DFT results

Within r2SCAN, the (10-10) surface plane of hexagonal GdO3H3 is found to have a surface energy of 0.39 J/m².

Within r2SCAN, CaGeO3 (space group P-1) is found to have a formation energy of -2.50 eV per atom. When it is measured, the formation enthalpy is -1280 kJ/mol, or -2.66 eV/atom (298 K, thermochemical tables).

Within r2SCAN, BiSc2O (space group No. 129) is found to have a coherence length without defects in r2SCAN of 2092 nm, a London penetration depth without defects in r2SCAN of 71 nm, a product of λ and the phonons' mean square energy in r2SCAN of 251 meV² and a logarithmic mean energy of the phonons that couple of 18.0 meV.

Within r2SCAN+rVV10, SrMgIn2 (space group Cmcm) is found to have a net magnetic moment of 0.00 μB per atom.

delta-GaSe (space group P63mc) was studied in r2SCAN, of the electrons alone, at long wavelengths, where its birefringence equals 0.352 and its refractive index equals 2.600. As measured, GaSe (hexagonal, P-6m2) has a size of the birefringence of 0.34 (approximate). As measured, GaSe (phase not stated) has a refractive index of 3 (at 514 nm).

Within r2SCAN+rVV10, Sn4TeS3 (space group No. 6) is found to have a calculated band gap of 0.60 eV.

ZnY4S3 (space group No. 139) was studied in r2SCAN, where its bulk modulus equals 84 GPa.

Zn11Mn3 (space group No. 65) was studied in r2SCAN, where its density equals 7.55 g/cm³, its energy above competing phases equals 2 meV/atom, its cohesive energy equals 1.92 eV/atom and its states at Fermi level equals 0.34 per eV per atom.

NaCl-type BaPo was studied in AMSET without the carriers' screening of phonons (r2SCAN's bands fitted to HSE06's, with spin-orbit coupling), where its share of polar phonons in the pure crystal's scattering of holes at 600 K equals 98 %, its ratio of the best axis's peak power factor with holes at 600 K by AMSET to the worst axis's at that doping equals 1.0, its peak power factor with holes at 600 K by AMSET along the best axis equals 4.9 μW/(cm K²), its conductivity with 10¹⁹ holes per cm³ at 600 K by AMSET equals 23 S/cm and its mobility with 10¹⁹ holes per cm³ at 600 K by AMSET equals 15 cm²/(V s).

Within a model fitted to full electron-phonon transport (PBEsol, on bands fitted to HSE06's, with spin-orbit coupling), AlSb is found to have a best power factor with holes, as a mean over directions, by a model fitted to full matrix elements of 25 μW/(cm K²).

Rh4Ge3As (space group No. 6) was studied in r2SCAN, where its phonon-limited resistivity at 300 K along the best direction in r2SCAN, with any correction for spin-orbit coupling equals 19.60 μΩ cm.

Mg6SiO8 (space group Fm-3m) was studied in r2SCANh (remark: without LO-TO splitting), where its highest zone-center phonon frequency equals 673 cm⁻¹.

Mg3BN3 (space group P63cm) (temperature: 900, bands: hse06, carriers: holes, doping: 19) was studied in AMSET without the carriers' screening of phonons (r2SCAN's bands fitted to HSE06's, with spin-orbit coupling), where its Seebeck coefficient with 10¹⁹ holes per cm³ at 900 K by AMSET equals 612 μV/K, its peak power factor with holes at 900 K by AMSET equals 4.6 μW/(cm K²), its peak power factor with holes at 900 K by AMSET along the best axis equals 6.8 μW/(cm K²), its ratio of the best axis's peak power factor with holes at 900 K by AMSET to the worst axis's at that doping equals 107.9 and its peak figure of merit with holes at 900 K for an assumed lattice equals 0.36.

Within r2SCAN, Ni6FeZr2 (space group No. 12) is found to have a bulk modulus of 184 GPa.

Sc2OsAl (space group P4/mmm) was studied in r2SCAN, where its bulk modulus equals 118 GPa.

Within r2SCAN, TaNb4C4 (space group C2/m) is found to have a volume of 12.3 Å³ per atom.

Zn4Te3S (space group No. 31) was studied in r2SCAN (remark: without LO-TO splitting), where its highest zone-center phonon frequency equals 290 cm⁻¹.

Within r2SCAN, the (201) surface plane of BaLaCuO5B (space group No. 100) (remark: may be polar) is found to have a surface energy of 1.05 J/m².

Cu4YSi3 (space group No. 123) was studied in r2SCAN, where its spin polarisation of the current, negative for the minority spin equals 0.00 %, its lowest plasma frequency of any direction equals 5.27 eV, its highest plasma frequency of any direction equals 6.40 eV, its resistivity times mean free path equals 11.9 10⁻¹⁶ Ω m², its resistivity times mean free path, along the best axis equals 10.8 10⁻¹⁶ Ω m² and its resistivity times mean free path, along the worst axis equals 14.6 10⁻¹⁶ Ω m².

Within Boltzmann equation in r2SCAN, Er6CsCI12 (space group No. 148) is found to have a share of the lattice thermal conductivity that is tunnelling between modes in r2SCAN at 300 K of 19.77 % and a mean width of the phonons, as a share of their frequency, in r2SCAN at 300 K of 4.7 %.

SnGa2Te (space group No. 122) (temperature: 300) was studied in Boltzmann equation in PET-MAD, on a structure that the potential relaxed and DFT didn't, where its mean lattice thermal conductivity at 300 K by the Boltzmann equation in a learned potential equals 8.54 W/(m K), its lattice thermal conductivity in its best direction at 300 K by the Boltzmann equation in a learned potential equals 8.62 W/(m K), its lattice thermal conductivity in its worst direction at 300 K by the Boltzmann equation in a learned potential equals 8.37 W/(m K), its ratio of the best direction's lattice thermal conductivity to the worst's at 300 K by the Boltzmann equation in a learned potential equals 1.03, its mean lattice thermal conductivity with one isotope of each element at 300 K by the Boltzmann equation in a learned potential equals 8.72 W/(m K) and its mean width of the phonons, as a share of their frequency, at 300 K by the Boltzmann equation in a learned potential equals 0.90 %.

MgGeP2 (space group No. 122) was studied in Boltzmann equation in the hybrid HSE06, where its share of the lattice thermal conductivity that is tunnelling between modes at 300 K by the Boltzmann equation in HSE06 equals 0.88 %, its ratio of the best direction's lattice thermal conductivity to the worst's at 300 K by the Boltzmann equation in HSE06 equals 1.14, its lattice thermal conductivity in its worst direction at 300 K by the Boltzmann equation in HSE06 equals 23.18 W/(m K), its mean width of the phonons, as a share of their frequency, at 300 K by the Boltzmann equation in HSE06 equals 0.67 % and its mean lattice thermal conductivity in HSE06 at 300 K equals 24.23 W/(m K).

Within r2SCAN, SnMnLi2Se4 (space group No. 82) is found to have a shear modulus of 14 GPa and a Young's modulus of 36 GPa.

Within r2SCAN+rVV10, LaSbS3 (space group No. 14) is found to have a shear modulus of 17 GPa and a Young's modulus of 43 GPa.